Formula	Space group	System	Theory	Remark	Result	measured
Y2CuAl	Fm-3m	-	DFT-r2SCAN	-	formation energy from the elements -0.33 eV/atom	-
orthorhombic Ag2ZnGeS2Te2	#42	-	DFT-r2SCAN	-	calculated band gap Eg 0.00 eV	-
trigonal GeSi2C2Sn	#156	-	DFT-PBEsol	-	average DOS within approximately ±0.2 eV of the Fermi level 0.169 states/eV per atom; ρ0λ averaged over transport directions 28.81 10⁻¹⁶ Ω m²; ρλ perpendicular to the c-axis 24.19 10⁻¹⁶ Ω m²; product of resistivity and electron mean free path along the c direction 46.62 10⁻¹⁶ Ω m²	-
cubic Ga4AsP3	#215	-	DFT-PBEsol	-	average volume per atom 20.7 Å³/atom	-
Sn3Si5GeC3	Cm	-3% biaxial strain in the (001) plane	DFT-r2SCAN	-	lowest zone-centre optic mode frequency (negative when imaginary) 101.8 cm-1	-
4H-SiC	P63mc	-	rSCAN	-	calculated band gap Eg 2.62 eV	band gap 3.26 eV (4H, below 5 K)
rhombohedral scandium indium gallium nitride Sc3In3GaN7	#160	-	MACE-MPA-0 (machine-learned potential)	-	average volume per atom 11.9 Å³/atom	-
trigonal rubidium zinc aluminum bromide RbZnAlBr6	#149	-	PET-OMAD-S (machine-learned potential)	-	lowest zone-centre optic mode frequency (negative when imaginary) 46.17 cm-1	-
zinc-blende MgSe	F-43m	+2.4% biaxial strain in the (111) plane, other dimensions held	DFT-PBEsol	-	elastic strain energy 9.750 meV per atom; average of the two in-plane principal stresses (tension taken as positive) 2.412 GPa	-
trigonal WSnSe3Te	#156	-	r²SCAN+rVV10	without LO-TO splitting	highest phonon wavenumber at q = 0 (without LO–TO splitting) 292 cm-1	-
cubic intermetallic Ca3Sn	#221	-	DFT-PBEsol	-	average DOS within approximately ±0.2 eV of the Fermi level 0.631 states/eV per atom	-
tetragonal Dy2AsO2	#139	-	DFT-PBEsol	-	formation energy from the elements -2.64 eV/atom	-
SrAg2Se2	P-3m1	-	DFT-PBEsol	without LO-TO splitting	highest phonon wavenumber at q = 0 (without LO–TO splitting) 167 cm-1	-
cubic W (tungsten)	#223	uniaxial strain ε = +0.5% along [110]	DFT-HSE06	-	average volume per atom 16.1 Å³/atom	unstrained W (Pm-3n): volume 16.42 Å³/atom (diffraction)
beta-lead(II) oxide	#57	-0.5% (100) biaxial strain	r²SCAN+rVV10	-	average volume per atom 19.1 Å³/atom	unstrained PbO (Pbcm): volume 19.30 Å³/atom (diffraction)
tetragonal intermetallic Hf2Pb	#140	-	r²SCAN+rVV10	-	average volume per atom 22.7 Å³/atom	-